Crystal, Symmetry, Case, Method, Average volume per atom [A^3/atom], experimental value
Ti2Sc2Co4Ge7, I4/mmm, random alloy, r²SCAN, 14, -
enargite-type Cu3SbS4, -, -, r²SCAN, 19, Cu3SbS4 (I-42m): volume = 19.49 Å³/atom (diffraction)
Mg0.625Zn0.375SiP2, "I-42d, tetragonal", random solid solution, r²SCAN, 20, -
Hf0.625Ti0.375O2, "P21/c, monoclinic", random solid solution, r²SCAN, 11, -
Mn0.25Rh0.75Sn2, "I4/mcm, tetragonal", random solid solution, r²SCAN, 20, -
BaAgP0.233Sb0.767, "P63/mmc, hexagonal", random solid solution, r2SCAN+rVV10, 30, -
Ba2Sn0.389Zr0.611O4, I4/mmm, random alloy, r²SCAN, 17, -
SrSbF5, Pbcm, -, r²SCAN, 15, volume = 15.55 Å³/atom (diffraction)